When Sn2ZnS3 (P-3m1) is calculated with DFT-PBE, the E_form is -0.40 eV atom⁻¹. We ran DFT-PBEsol on BaPbZr₂O₆ (Pmm2, #25) (+1.6% axial strain in the [001] direction) (remark: doubtful) and found that its harmonic average of the effective mass of holes over crystal directions is 1.800 m_e. When MgCdZnS₃ (P3m1, #156) is calculated with MACE-MPA-0 (machine-learned potential) (remark: without LO-TO splitting), the maximum zone-center phonon frequency (no LO-TO splitting) is 346 1/cm. When NbWAl₆ (P4/mmm, #123) is calculated with PET-OMAD-S (machine-learned potential), the atomic volume is 15.2 Å3/atom. We ran rev-vdW-DF2 on WTi₃Te₈ (Imm2, #44) and found that its density of states within about 0.4 eV of the Fermi energy is 0.709 states/eV per atom. We ran DFT-PBE on NbNiAl₂ (I4̄m2, #119) and found that its density of states within about 0.2 eV of the Fermi energy is 0.853 states/eV per atom and its average Fermi velocity is 2.909 10⁵ m/s. We ran vdW-DF-cx on ZrPt₃Si₃Ge (Pm, #6) (biaxial ε∥ = +1%, (001) plane) and found that its density of states within about 0.2 eV of the Fermi energy is 0.413 states/eV per atom. We ran PBE+D3(BJ) on WReS₃Te (P3m1, #156) and found that its K0 is 62 GPa. When CaZn₂P₂ (P3̄m1, #164) (biaxial ε∥ = +1%, (0001) plane) is calculated with PBEsol0, the calculated electronic band gap is 2.03 eV. When GaAl₂N₃ (Immm, #71) (-0.8% axial strain in the [100] direction) is calculated with DFT-r2SCAN, the conduction-band effective mass is 0.39 m_e. When aragonite CaCO3 (Pnma) is calculated with DFT-PBEsol, the lowest zone-centre optic mode frequency (negative when imaginary) is 82.82 1/cm, the average high-frequency dielectric constant is 2.952 and the n_avg (long-wavelength limit, mean over directions) is 1.718. When CaCO3 (Pnma) is measured, the refractive index is 1.632 (aragonite, at 589 nm, mean refractive index over directions). When CaCO3 (calcite, R-3c) is measured, the electronic permittivity is 2.683 (in the basal plane, extrapolated from visible refractive index, refractive index dispersion). When Li₂AgCl₃ (C2/m, #12) is calculated with DFT-PBE, the atomic volume is 19.0 Å3/atom. When SrSnO₃ (Imma, #74) (biaxial ε∥ = -0.75%, (001) plane) is calculated with PBE+D3(BJ), the atomic volume is 13.7 Å3/atom. Experimentally, unstrained SrSnO3 (Pnma) has a volume of 13.13 Å³/atom (diffraction). When ScGaAlN₃ (P3m1, #156) is calculated with DFT-r2SCAN (remark: doubtful: it includes the strain energy of another functional's geometry), the E_form is -1.28 eV atom⁻¹. When ordered HfS₁.₂Se₀.₈ (P3m1, #156) is calculated with HSE06@PBE, the calculated electronic band gap is 0.92 eV. Experimentally, HfS1.2Se0.8 (alloy, CdI2-type layered hexagonal, P-3m1) has a band gap of 1.66 eV (300 K, optical absorption). We ran PET-MAD-S 1.6 (machine-learned potential) on Li₂AuSn (F4̄3m, #216) (keeping the Li₂AuGe lattice) and found that its K0 is 118 GPa. We ran DFT (LDA) on δ-VN and found that its K0 is 362 GPa. Experimentally, VN (Fm-3m) has a bulk modulus of 267.7 GPa (film, from elastic constants measured by line-focus acoustic microscopy). When Sn2SSe (P4/mmm) is calculated with DFT-PBE, the lowest zone-centre optic mode frequency (negative when imaginary) is -97.18 1/cm. We ran DFT-PBEsol on ordered Si₀.₅Ge₀.₂Sn₀.₃ (R3m, #160) (biaxial ε∥ = -4.5%, (0001) plane) (remark: doubtful) and found that its ΔE vs. the undeformed cell is 37.26 meV/atom. When Sc5In2N7 (C2/m) (-2.25% biaxial strain in the (001) plane, other dimensions held) is calculated with DFT-r2SCAN, the calculated electronic band gap is 1.20 eV. When BC₂N (P222₁, #17) is calculated with MACE-MPA-0 (machine-learned potential), the E_form is -0.20 eV atom⁻¹. When cubic Li₂S is calculated with MS2, the atomic volume is 15.2 Å3/atom. In the lab, it shows a volume of 15.62 Å³/atom (diffraction). We ran DFT-PBEsol on GeSiC (Imm2, #44) and found that its density of states within about 0.2 eV of the Fermi energy is 0.107 states/eV per atom. We ran DFT-PBEsol on Cu2InGaO4 (P-3m1) (+1.2% uniaxial strain along [1-100]) and found that its atomic volume is 12.4 Å3/atom.